GGA-PBEsol gives NbNi3 [Pmmn] a mass per unit volume of 9.401 g/cm^3, a mean nearest-neighbour (NN) spacing of 2.496 Å, a lattice parameter a of 4.194 Å, a b lattice parameter of 5.043 Å, a lattice parameter c of 4.492 Å and an average distance from the Nb site to its 12 nearest neighbors of 2.573 Å. As measured, it has a = 4.26, b = 5.116, c = 4.565 Å (diffraction, on the paper's own axes). DFT-LDA gives Hf2ZrSe6 [P-31m] (6 GPa) (remark: without LO-TO splitting) a top zone-centre optical mode of 260 cm-1. GGA-PBE predicts that ZrHfN2 [P4/mmm] has a density of electronic states g(E) within roughly 0.2 eV on either side of the Fermi level of 0.301 states/eV per atom and a ⟨v_F⟩ of 10.40 10⁵ m/s. r2SCAN+rVV10 gives SrCaCr2O5 [Pmmm] (remark: not the ground state) a calculated E_gap of 0.00 eV.